First-principles data

Compound; Symmetry; Case; expt.; Method; Remark; Result
hexagonal CdGa; No. 187; in the unit cell of MgGa; -; DFT-r2SCAN; -; "D(E) averaged from about 0.2 eV below to about 0.2 eV above EF 0.372 states/eV per atom; unscreened plasma energy averaged over polarisation directions 10.68 eV; Drude plasma frequency for light polarized in the basal plane 10.72 eV; ħω_p,c 10.59 eV; directionally averaged resistivity–mean free path product 6.574 10⁻¹⁶ Ω m²; in-plane ρλ product 6.572 10⁻¹⁶ Ω m²"
cubic Au₂In; No. 227; -; -; WC; -; volume per atom 20.0 A^3/atom
BaSrBiVO6; R3; on the lattice of BaSrBiSbO6; -; DFT-HSE06; -; computed smallest direct gap 3.193 eV
InGa2Al3Sb6; P3m1; +2% biaxial strain in the (11-20) plane, other dimensions held; -; AM05; -; "E(ε) − E(0) 7.804 meV per atom; average in-plane stress (σxx + σyy)/2 (tensile > 0) 2.054 GPa"
tetragonal B₂PSb; No. 115; applied [110]–[001] shear of +2.25%; -; DFT-HSE06; -; computed smallest direct gap 1.288 eV
monoclinic K₃Ag₂AuCl₆; No. 12; -; -; DFT-PBEsol; -; computed smallest direct gap 3.573 eV
orthorhombic Sc₂InN₃; No. 47; -; -; DFT-r2SCAN; without LO-TO splitting; ω_max(Γ) 631 1/cm
RbAgInF6; C2; -; -; DFT-PBEsol; without LO-TO splitting; ω_max(Γ) 479 1/cm
tetragonal Zr₄Mo; No. 87; -; -; WC; -; computed energy band gap 0.00 eV
rhombohedral CaB₂SiO₆; No. 148; -1% isotropic strain within the (11-20) plane; -; DFT-r2SCAN; -; "E(ε) − E(0) 1.880 meV per atom; average in-plane stress (σxx + σyy)/2 (tensile > 0) -3.246 GPa"
rhombohedral NiY₂GeO₆; No. 148; -; -; DFT-HSE06; -; maximum local spin moment 1.737 μ_B
SrTi2Ir3; P4/mmm; -; -; DFT-r2SCAN; -; ΔHf -0.71 eV per atom
trigonal TiPtS₃Se; No. 156; +0.8% isotropic strain within the (0001) plane; -; r2SCAN+D3(BJ); -; wavenumber of the lowest-lying optical phonon at the Brillouin zone centre (negative if imaginary) 34.81 1/cm
hexagonal LiIO₃; -; P = 10 GPa; LiIO3 (P63) at ambient pressure: volume = 13.44 Å³/atom (diffraction); AM05; -; volume per atom 11.0 A^3/atom
tetragonal LiCaBN₂; No. 119; -; -; N12; -; static dielectric constant κ 12.9
triclinic NiO₂F₂; No. 2; uniaxial strain ∥ [010]: +2.4%; -; DFT-HSE06; -; computed smallest direct gap 2.157 eV
GaAlBP3; P3m1; -; -; DFT-r2SCAN; -; effective mass of electrons 0.43 mₑ
rhombohedral Zr₂Ir₃Ga₂; No. 166; -; -; DFT-r2SCAN; -; ΔHf -0.76 eV per atom
In8N5P3; P3m1; -; -; DFT-r2SCAN; -; wavenumber of the lowest-lying optical phonon at the Brillouin zone centre (negative if imaginary) 29.71 1/cm
tetragonal ScAgCr₂O₈; No. 119; -; -; DFT-PBEsol; without LO-TO splitting; ω_max(Γ) 897 1/cm
trigonal ZnHg₅Se₄Te₂; No. 156; -; -; optPBE-vdW; -; ΔHf -0.15 eV per atom
hexagonal PdAl₂; No. 189; -; -; LAK; -; ΔHf -0.50 eV per atom
rhombohedral GaAl₄N₂As₃; No. 160; -0.75% isotropic strain within the (0001) plane; -; DFT-r2SCAN; -; lattice strain perpendicular to the (0001) planes 0.334 %
orthorhombic Cu₃NbSe₂Te₂; No. 35; -; -; DFT-PBEsol; without LO-TO splitting; ω_max(Γ) 308 1/cm
Mg2CuAl; Amm2; -; -; BLYP; doubtful: it includes the strain energy of another functional's geometry; ΔHf -0.11 eV per atom
tetragonal PdNiSi; No. 129; in the unit cell of PdNiGe; -; BEEF-vdW; -; D(E) averaged from about 0.2 eV below to about 0.2 eV above EF 0.181 states/eV per atom
monoclinic Al₂BiAsTe₄; No. 10; -; -; DFT-PBEsol; -; "D(E) averaged from about 0.4 eV below to about 0.4 eV above EF 0.481 states/eV per atom; G_Hill 17.95 GPa; VRH-averaged elastic modulus E 48.31 GPa; highest phonon frequency at q = 0 for the cell used in the calculation 234.7 1/cm; Poisson's ratio νH in the Hill approximation 0.345; polycrystalline longitudinal sound velocity 3.382 km s⁻¹"
monoclinic HfMoTe₄; No. 3; -; -; r2SCAN+rVV10; -; volume per atom 28.0 A^3/atom
SrPbHf2O6; Imm2; -; -; r2SCANh; -; computed smallest direct gap 4.865 eV
hexagonal Li₃Bi; No. 194; -; Li3Bi (Fm-3m): band gap = 0.7 eV (thermal gap); DFT-HSE06; -; computed energy band gap 0.82 eV
La2Ir2Ni; Immm; +4.5% biaxial strain in the (001) plane; -; DFT-HSE06; -; volume per atom 22.0 A^3/atom
tetragonal CuAuCdGeTe₄; No. 82; -; -; DFT-PBEsol; -; B0 53 GPa